Experiment gives ZnWO4 (P2/c) a thermal conductivity of 4.76 W/(m K) (along a, 300 K, steady-state longitudinal heat flow). At the Boltzmann equation in r2SCAN level, sanmartinite (zinc tungstate) shows a share of the lattice thermal conductivity that is tunnelling between modes at 300 K by the Boltzmann equation in r2SCAN of 8.38 %, a ratio of the lattice thermal conductivity in r2SCAN at 300 K in the best direction to that in the worst of 2.47, a lattice thermal conductivity in r2SCAN at 300 K in the worst direction of 2.60 W/(m K), a mean width of the phonons, as a share of their frequency, in r2SCAN at 300 K of 2.5 % and a mean lattice thermal conductivity at 300 K by the Boltzmann equation in r2SCAN of 4.38 W/(m K).
According to Boltzmann equation in r2SCAN, Ba4OF6 (#137) has a share of the lattice thermal conductivity that is tunnelling between modes at 300 K by the Boltzmann equation in r2SCAN of 7.50 %, a ratio of the best direction's lattice thermal conductivity to the worst's at 300 K by the Boltzmann equation in r2SCAN of 1.16, a lattice thermal conductivity in its worst direction at 300 K by the Boltzmann equation in r2SCAN of 3.71 W/(m K), a mean width of the phonons, as a share of their frequency, in r2SCAN at 300 K of 3.2 % and a mean lattice thermal conductivity at 300 K by the Boltzmann equation in r2SCAN of 4.11 W/(m K).
At the Boltzmann equation in r2SCAN level, Ca4Ta2O9 (#165) shows a share of the lattice thermal conductivity that is tunnelling between modes at 300 K by the Boltzmann equation in r2SCAN of 10.38 %, a ratio of the best direction's lattice thermal conductivity to the worst's at 300 K by the Boltzmann equation in r2SCAN of 1.07, a lattice thermal conductivity in its worst direction at 300 K by the Boltzmann equation in r2SCAN of 4.74 W/(m K), a mean width of the phonons, as a share of their frequency, at 300 K by the Boltzmann equation in r2SCAN of 2.03 % and a mean lattice thermal conductivity in r2SCAN at 300 K of 4.85 W/(m K).
According to Boltzmann equation in r2SCAN, AgZn2AlS4 (I-42m) has a share of the lattice thermal conductivity that is tunnelling between modes at 300 K by the Boltzmann equation in r2SCAN of 2.00 %, a ratio of the best direction's lattice thermal conductivity to the worst's at 300 K by the Boltzmann equation in r2SCAN of 1.34, a lattice thermal conductivity in its worst direction at 300 K by the Boltzmann equation in r2SCAN of 3.49 W/(m K), a mean width of the phonons, as a share of their frequency, at 300 K by the Boltzmann equation in r2SCAN of 2.00 % and a mean lattice thermal conductivity in r2SCAN at 300 K of 4.3 W/(m K).
According to Boltzmann equation in r2SCAN, B1 barium telluride has a share of the lattice thermal conductivity that is tunnelling between modes at 300 K by the Boltzmann equation in r2SCAN of 1.00 %, a ratio of the best direction's lattice thermal conductivity to the worst's at 300 K by the Boltzmann equation in r2SCAN of 1.00, a lattice thermal conductivity in its worst direction at 300 K by the Boltzmann equation in r2SCAN of 8.36 W/(m K), a mean width of the phonons, as a share of their frequency, in r2SCAN at 300 K of 1.0 % and a mean lattice thermal conductivity at 300 K by the Boltzmann equation in r2SCAN of 8.36 W/(m K).
At the Boltzmann equation in r2SCAN+rVV10 level, BiGa2S4 (#126) shows a share of the lattice thermal conductivity that is tunnelling between modes at 300 K by the Boltzmann equation in r2SCAN of 4.39 %, a ratio of the best direction's lattice thermal conductivity to the worst's at 300 K by the Boltzmann equation in r2SCAN of 2.17, a lattice thermal conductivity in its worst direction at 300 K by the Boltzmann equation in r2SCAN of 3.47 W/(m K), a mean width of the phonons, as a share of their frequency, at 300 K by the Boltzmann equation in r2SCAN of 1.61 %, a mean lattice thermal conductivity at 300 K by the Boltzmann equation in r2SCAN of 4.82 W/(m K) and a mean lattice thermal conductivity in r2SCAN with dispersion forces at 300 K in grains of 20 nm of 1.51 W/(m K).
According to Boltzmann equation in r2SCAN, Gd3AlO (#221) has a share of the lattice thermal conductivity that is tunnelling between modes at 300 K by the Boltzmann equation in r2SCAN of 1.00 % and a mean width of the phonons, as a share of their frequency, at 300 K by the Boltzmann equation in r2SCAN of 0.80 %.
At the Boltzmann equation in r2SCAN level, Ga8O5(BO4)(BO3)3 (Cm) shows a share of the lattice thermal conductivity that is tunnelling between modes at 300 K by the Boltzmann equation in r2SCAN of 7.95 %, a ratio of the best direction's lattice thermal conductivity to the worst's at 300 K by the Boltzmann equation in r2SCAN of 1.82, a lattice thermal conductivity in its worst direction at 300 K by the Boltzmann equation in r2SCAN of 3.98 W/(m K), a mean width of the phonons, as a share of their frequency, at 300 K by the Boltzmann equation in r2SCAN of 1.55 % and a mean lattice thermal conductivity in r2SCAN at 300 K of 5.33 W/(m K).
According to Boltzmann equation in r2SCAN, In2MoO6 (P42/mnm) has a share of the lattice thermal conductivity that is tunnelling between modes at 300 K by the Boltzmann equation in r2SCAN of 7.56 %, a ratio of the best direction's lattice thermal conductivity to the worst's at 300 K by the Boltzmann equation in r2SCAN of 1.06, a lattice thermal conductivity in its worst direction at 300 K by the Boltzmann equation in r2SCAN of 7.61 W/(m K), a mean width of the phonons, as a share of their frequency, at 300 K by the Boltzmann equation in r2SCAN of 3.38 % and a mean lattice thermal conductivity at 300 K by the Boltzmann equation in r2SCAN of 7.90 W/(m K).
At the Boltzmann equation in r2SCAN level, ScAl2CON (#166) shows a share of the lattice thermal conductivity that is tunnelling between modes at 300 K by the Boltzmann equation in r2SCAN of 1.23 %, a ratio of the lattice thermal conductivity in r2SCAN at 300 K in the best direction to that in the worst of 1.52, a lattice thermal conductivity in r2SCAN at 300 K in the worst direction of 21.4 W/(m K), a mean width of the phonons, as a share of their frequency, in r2SCAN at 300 K of 0.9 % and a mean lattice thermal conductivity at 300 K by the Boltzmann equation in r2SCAN of 28.77 W/(m K).
According to Boltzmann equation in r2SCAN, ordered Mg0.75Cd0.25S (#215) has a share of the lattice thermal conductivity that is tunnelling between modes at 300 K by the Boltzmann equation in r2SCAN of 1.81 %, a ratio of the best direction's lattice thermal conductivity to the worst's at 300 K by the Boltzmann equation in r2SCAN of 1.00, a lattice thermal conductivity in its worst direction at 300 K by the Boltzmann equation in r2SCAN of 12.88 W/(m K), a mean width of the phonons, as a share of their frequency, at 300 K by the Boltzmann equation in r2SCAN of 0.93 % and a mean lattice thermal conductivity in r2SCAN at 300 K of 12.9 W/(m K).
At the Boltzmann equation in r2SCAN level, KZn4SbO7 (#186) shows a share of the lattice thermal conductivity that is tunnelling between modes at 300 K by the Boltzmann equation in r2SCAN of 8.41 %, a ratio of the best direction's lattice thermal conductivity to the worst's at 300 K by the Boltzmann equation in r2SCAN of 1.08, a lattice thermal conductivity in its worst direction at 300 K by the Boltzmann equation in r2SCAN of 4.41 W/(m K), a mean width of the phonons, as a share of their frequency, at 300 K by the Boltzmann equation in r2SCAN of 2.19 % and a mean lattice thermal conductivity in r2SCAN at 300 K of 4.66 W/(m K).
According to Boltzmann equation in r2SCAN, Sr3Sc(BO3)3 (R-3) has a share of the lattice thermal conductivity that is tunnelling between modes at 300 K by the Boltzmann equation in r2SCAN of 22.73 %, a ratio of the best direction's lattice thermal conductivity to the worst's at 300 K by the Boltzmann equation in r2SCAN of 1.31, a lattice thermal conductivity in its worst direction at 300 K by the Boltzmann equation in r2SCAN of 1.78 W/(m K), a mean width of the phonons, as a share of their frequency, at 300 K by the Boltzmann equation in r2SCAN of 2.60 % and a mean lattice thermal conductivity in r2SCAN at 300 K of 1.97 W/(m K).
At the Boltzmann equation in r2SCAN level, AgCuAl2S4 (I-42m) shows a share of the lattice thermal conductivity that is tunnelling between modes at 300 K by the Boltzmann equation in r2SCAN of 4.46 %, a ratio of the best direction's lattice thermal conductivity to the worst's at 300 K by the Boltzmann equation in r2SCAN of 2.09, a lattice thermal conductivity in its worst direction at 300 K by the Boltzmann equation in r2SCAN of 1.99 W/(m K), a mean width of the phonons, as a share of their frequency, at 300 K by the Boltzmann equation in r2SCAN of 3.33 % and a mean lattice thermal conductivity at 300 K by the Boltzmann equation in r2SCAN of 3.44 W/(m K).
At the Boltzmann equation in r2SCAN+rVV10 level, SnGeO3 (#148) shows a share of the lattice thermal conductivity that is tunnelling between modes at 300 K by the Boltzmann equation in r2SCAN of 1.36 %, a mean width of the phonons, as a share of their frequency, at 300 K by the Boltzmann equation in r2SCAN of 1.14 %, a mean lattice thermal conductivity at 300 K by the Boltzmann equation in r2SCAN of 20.99 W/(m K) and a mean lattice thermal conductivity in r2SCAN with dispersion forces at 300 K in grains of 20 nm of 3.74 W/(m K).
At the Boltzmann equation in r2SCAN level, Ca4Sb2Te (#122) shows a share of the lattice thermal conductivity that is tunnelling between modes at 300 K by the Boltzmann equation in r2SCAN of 13.45 %, a ratio of the best direction's lattice thermal conductivity to the worst's at 300 K by the Boltzmann equation in r2SCAN of 1.14, a lattice thermal conductivity in its worst direction at 300 K by the Boltzmann equation in r2SCAN of 1.47 W/(m K), a mean width of the phonons, as a share of their frequency, at 300 K by the Boltzmann equation in r2SCAN of 2.13 % and a mean lattice thermal conductivity in r2SCAN at 300 K of 1.54 W/(m K).